C17H15NO4 (P1): theory against experiment

Volume: calculated: rVV10 9.241 Å³/atom; r2SCAN+D3(BJ) 9.254 Å³/atom; r2SCAN+D4 9.35 Å³/atom; HSE06+D3 9.495 Å³/atom; PET-OMat-S+D3(BJ) (machine-learned potential) 9.179 Å³/atom; r2SCAN+D3(BJ)-ATM 9.359 Å³/atom; r2SCAN+rVV10 9.15 Å³/atom | measured: 10.02 Å³/atom (293 K, diffraction)